Simulation summary

Within rigid-ion Morse (force field), Zr3GeO8 [I-42m] (+1.6% uniaxial strain along [001]) is found to have a mean atomic volume of 11 Å3/atom. When unstrained Zr3GeO8 (I-42m) is measured, the volume is 10.91 Å³/atom (diffraction).

L12 FePd3 (at 2.5 GPa) was studied in r²SCAN-L, where its mean atomic volume equals 14 Å3/atom.

Within SevenNet-0 (machine-learned potential), PdRuF6 [P3] is found to have a mean atomic volume of 14 Å3/atom.

Within r2SCAN, TiCo5 [F-43m] (+0.75% biaxial strain in the (001) plane) (remark: doubtful) is found to have a mean atomic volume of 12 Å3/atom.

Within r2SCAN, Hf3Ge2 [P4/mbm] is found to have a mean atomic volume of 19 Å3/atom.

UPtGe [P-62m] was studied in PET-OMat-S (machine-learned potential), where its mean atomic volume equals 20 Å3/atom. Experiment gives UPtGe (Imm2) a volume of 19.49 Å³/atom (diffraction).

MgPbSe2 [P4/mmm] was studied in SevenNet-0 (machine-learned potential), where its mean atomic volume equals 26 Å3/atom.

Ti2Sn [P63/mmc] (-2.4% biaxial strain in the (10-10) plane) was studied in HSE06, where its mean atomic volume equals 17 Å3/atom. As measured, unstrained Ti2Sn (P63/mmc) has a volume of 17.81 Å³/atom (diffraction).

Co4Pt5Cu [P4/mmm] (+1% biaxial strain in the (001) plane) was studied in LDA, where its mean atomic volume equals 13 Å3/atom.

Within PBEsol, BaMg2LaCu [P4/mmm] is found to have a mean atomic volume of 30 Å3/atom.

FeIr4In3 [P4/mmm] (-2.4% biaxial strain in the (001) plane) was studied in GAM (remark: doubtful: it relaxed to a cell whose proportions differ from the given one's by over 8%), where its mean atomic volume equals 16 Å3/atom.

lead zirconate titanate 50/50 (Pb2ZrTiO6) [P4/mmm] was studied in AM05+U, where its mean atomic volume equals 13 Å3/atom.